First-principles data

[DFT (PBE)] CsRbMg2Cl6 [P-6m2], -3% biaxial strain in the (0001) plane: computed minimum vertical band gap = 5.137 eV
[DFT (PBE)] ordered CdS0.5Te0.5 [P-4m2], +1% biaxial strain in the (110) plane (remark: without LO-TO splitting): maximum zone-center phonon frequency (no LO-TO splitting) = 217 cm⁻¹
[PBE+D4] GaP [R-3m]: volume = 20.2 Å³ per atom; vs experiment: GaP (F-43m): volume = 20.24 Å³/atom (diffraction)
[PET-OMat-S (machine-learned potential)] ordered Hf0.5Zr0.5Ni3 [P-6m2], +1% uniaxial strain along [11-20]: strain-induced change in total energy = 0.819 meV/atom, uniaxial stress σ (positive in tension) = 1.962 GPa
[HSE06@PBE] Ge2Si3O10 [C2], +1% biaxial strain in the (001) plane: computed minimum vertical band gap = 6.240 eV
[DFT (PBEsol)] In2GeSiO7 [Cm]: CBM effective mass = 0.30 m_e
[PBE0@PBE] Nb2TaK3O9 [Amm2]: computed minimum vertical band gap = 4.936 eV
[DFT (PBEsol)] Ag2CoSn [P4/nmm], +3.6% shear strain between [001] and [110]: average nearest-neighbor distance = 2.666 angstrom, minimum first-shell distance around Co = 2.560 angstrom, longest Co bond length in the first coordination shell = 2.890 angstrom
[PET-OMat-S (machine-learned potential)] Zn3BeS3Se [P3m1]: minimum optical phonon frequency ω_min at the Γ point (imaginary modes negative) = 53.03 cm⁻¹
[PET-MAD-S 1.6 (machine-learned potential)] GeSc2Se2Te2 [Imm2]: minimum optical phonon frequency ω_min at the Γ point (imaginary modes negative) = -89.30 cm⁻¹
[RPBE] MgZnO2 [Cm], Cm order with 50% unlike pairs: formation enthalpy = -1.98 eV atom⁻¹
[DFT (PBEsol)] ordered Ge0.5Si2.5N4 [Pm], +3% biaxial strain in the (001) plane: lattice parameter a = 7.908 angstrom, b = 3.027 angstrom, length of lattice vector c = 7.629 angstrom, density ρ = 3.452 g cm⁻³, average nearest-neighbor distance = 1.754 angstrom, minimum first-shell distance around N = 1.722 angstrom
[DFT (PBEsol)] LuScF6 [P2/m] (remark: doubtful): volume = 12.8 Å³ per atom
[rigid-ion Morse (force field)] ordered MnZr0.5Ti0.5O3 [R3]: B_0 = 139 GPa
[DFT (PBE)] rock-salt YS [Fm-3m]: B_0 = 94 GPa; vs experiment: bulk modulus = 96.95 GPa (single crystal, from ultrasonic single-crystal elastic constants)
[DFT (PBEsol)] ordered Cs0.5Rb0.5BiF4 [P2/m]: lattice parameter a = 7.244 angstrom, b = 4.174 angstrom, length of lattice vector c = 7.876 angstrom, density ρ = 5.778 g cm⁻³, average nearest-neighbor distance = 2.404 angstrom, β (conventional cell) = 107.9 deg